First-principles data

PBE gives a sheet of ZrSSe (on the lattice of SnSSe) a computed smallest direct gap of 1.285 eV.
In the lab, unstrained LaGaO3 (R-3c) shows a volume of 11.91 Å³/atom (diffraction). PBEsol predicts that rhombohedral lanthanum gallium oxide ((0001) in-plane biaxial strain of +1.5%) has a volume of 11.9 Å³ per atom.